ordered OsGe0.25Si0.75 (R3, rhombohedral), (11-20)-plane biaxial strain: +1.5% by MACE-MPA-0 (machine-learned potential) => volume 14.3 A^3/atom
Al3InGa2N6 (P3m1) by DFT (PBEsol) => volume 11.6 A^3/atom
CrNi3Tl2Se4 (P-4m2), +1% uniaxial strain along [001] by DFT (PBE) => volume 21.7 A^3/atom
wurtzite carborundum, (0001)-plane biaxial strain: -0.75% by non-SCC DFTB (tight binding) => volume 10.4 A^3/atom [measured: unstrained SiC (P63mc): volume = 10.34 Å³/atom (diffraction)]
Sn3HfO8 (P-4m2, tetragonal), P = 4 GPa by DFT (PBE) => volume 11.5 A^3/atom
wurtzite boron monophosphide by PET-OMat-S (machine-learned potential) => volume 11.8 A^3/atom [measured: BP (F-43m): volume = 11.68 Å³/atom (diffraction)]
B2 cobalt monoaluminide (Pm-3m, cubic) by LAK => volume 11.5 A^3/atom
ordered Hf0.5Zr0.5GeO4 (Pmmm, orthorhombic), (001)-plane biaxial strain: +1% by PET-OMAD-S+D3(BJ) (machine-learned potential) => volume 11.2 A^3/atom